Task: estimate the DFT (PBEsol) result for In2Ag2SeTe3 (space group C2, No. 5) (biaxial ε_∥ = +2.4%, (001) plane).
Answer: a 14.30 Å, b-axis lattice constant 6.492 Å, c-axis lattice parameter 6.136 Å, density 5.912 g/cm3, average nearest-neighbor distance ⟨d_NN⟩ 2.686 Å and shortest Te–neighbor distance in the first coordination shell 2.751 Å

Task: estimate the DFT (r2SCAN) result for NbTa3O10 (space group Pmm2, No. 25).
Answer: heat of formation -3.0 eV atom⁻¹

Experiment gives BaSrTi2O6 (alloy, Pm-3m) a smallest direct gap of 3.96 eV (film, optical transmittance).
Task: estimate the LAK result for BaSrTi2O6 (space group Fm-3m).
Answer: calculated E_g (direct) 2.458 eV

Task: estimate the rev-vdW-DF2 result for PtReS4 (space group P2/m) (at 1 GPa).
Answer: a 5.037 Å, b-axis lattice constant 3.323 Å, c-axis lattice parameter 6.335 Å, density 7.986 g/cm3, average nearest-neighbor distance ⟨d_NN⟩ 2.389 Å and shortest Re–neighbor distance in the first coordination shell 2.380 Å

Q: What does DFT (PBEsol) give for ditantalum pentoxide (space group Pmm2, No. 25) (+3% strain along [010], no Poisson relaxation)?
A: The conduction-band effective mass is 0.54 m_0.

Q: What does DFT (PBE) give for wurtzite beryllium telluride (space group P63mc, No. 186) (remark: doubtful)?
A: The elastic modulus C44 is 32.84 GPa, the Voigt-Reuss-Hill Poisson ratio ν_VRH is 0.351, the polycrystalline P-wave velocity is 5.831 km/s, the transverse elastic wave velocity in the polycrystal is 2.790 km/s and the θ_D from the mean sound velocity is 330.9 K.

Q: What does DFT (PBE) give for In2AuSb2 (space group C2/c, No. 15)?
A: The density of states within about 0.2 eV of the Fermi energy is 0.407 states/eV per atom.

Task: estimate the MACE-MPA-0 (machine-learned potential) result for RuTiZrSr3O9 (space group P3m1, No. 156).
Answer: mean atomic volume 13 A^3/atom

Task: estimate the DFT (PBEsol) result for C2Si3 (space group Cm, No. 8).
Answer: mean atomic volume 12 A^3/atom

Task: estimate the DFT (PBE) result for niobium(IV) oxide (space group C2/m, No. 12) (constrained to the VO2 lattice).
Answer: average nearest-neighbor distance ⟨d_NN⟩ 1.859 Å and average distance from the Nb site to the atoms in its nearest-neighbour shell 1.979 Å

In experiments on unstrained AlAs (cubic, F-43m), the band gap is 2.16 eV (indirect).
Q: What does GW (G0W0 from LDA) give for aluminium arsenide (biaxial ε_∥ = -1.5%, (001) plane)?
A: The calculated energy band gap is 1.8 eV.

Q: What does DFT (PBEsol) give for ZnHgSSe (space group Pmm2, No. 25)?
A: The mean atomic volume is 24 A^3/atom.

Q: What does DFT (LDA) give for CsHSO4 (space group P21/c) (-1.6% uniaxial strain along [100])?
A: The conduction-band effective mass is 0.51 m_0.

Measurements on TaC (Fm-3m) find a = 4.454 Å (NaCl type, powder, 300 K, X-ray diffraction) and a density of 14.5 g/cm³ (cubic, 293 K).
Q: What does DFT (PBE) give for cubic tantalum(IV) carbide?
A: The a is 4.476 Å, the density is 14.29 g/cm3 and the average nearest-neighbor distance ⟨d_NN⟩ is 2.238 Å.

Q: What does DFT (PBE) give for WNb2Mo3Co7 (space group R3m) (remark: doubtful)?
A: The heat of formation is -0.1 eV atom⁻¹.

Task: estimate the MACE-MPA-0 (machine-learned potential) result for fluorite-type PtAl2 (space group Fm-3m) (+2% biaxial strain in the (001) plane, other dimensions held).
Answer: strain energy 10.34 meV/atom and average in-plane stress (σ_xx + σ_yy)/2 (tensile > 0) 4.553 GPa